In₂SnSe₄ (C2/m, monoclinic); HISS+SOC; computed electronic band gap 0.36 eV
ordered LaInTe₀.₅Se₁.₅ (Pm, monoclinic); HSE06; computed electronic band gap 0.22 eV
OsBiSb (Pmn21); vdW-DF-C09; computed electronic band gap 0.22 eV
KGeO₆I (P312, trigonal); HSE06; computed electronic band gap 4.79 eV
scheelite LaNbO₄; r²SCAN; computed electronic band gap 4.67 eV [lab value: LaNbO4 (C2/c): optical gap = 4.35 eV (from a fit that allows for excitons, at an unstated temperature, by diffuse reflectance, on a powder)]
Rb2SrCdCl6 (Fm-3m), on the lattice of Cs2SrCdCl6; HSE06; computed electronic band gap 5.52 eV
ordered In₀.₅Al₀.₅Sb (P3m1, trigonal); LDA; computed electronic band gap 0.26 eV
Ti₅Cu (Cmmm, orthorhombic); MGGAC; computed electronic band gap 0.00 eV
LiAg₂Al₃Te₆ (P31m, trigonal); HSE06; computed electronic band gap 0.77 eV
Ba₂NF (R-3m, rhombohedral), pressurized to 8 GPa; DD-RSH-CAM; computed electronic band gap 2.24 eV
Ag₂CdGeS₂Se₂ (Fmm2, orthorhombic); B1WC; computed electronic band gap 1.10 eV
zinc-blende BeS (F-43m), +1% uniaxial strain along [110]; HSE06; computed electronic band gap 4.09 eV [lab value: unstrained BeS (F-43m): band gap = 5.5 eV]
BSi₂As (I-42d, tetragonal), +1.5% biaxial strain in (001), no Poisson relaxation; HSE06; computed electronic band gap 0.68 eV
CaMg₂Te₃ (Immm, orthorhombic); r²SCAN; computed electronic band gap 1.50 eV
NbAs (I4₁md, tetragonal), (110) in-plane biaxial strain of -1%; GGA-PBEsol; computed electronic band gap 0.00 eV [lab value: unstrained NbAs (I41md): band gap = 0 eV (metallic, no gap)]
Y₂ScZrP₄ (P2/m, monoclinic); r²SCAN; computed electronic band gap 0.00 eV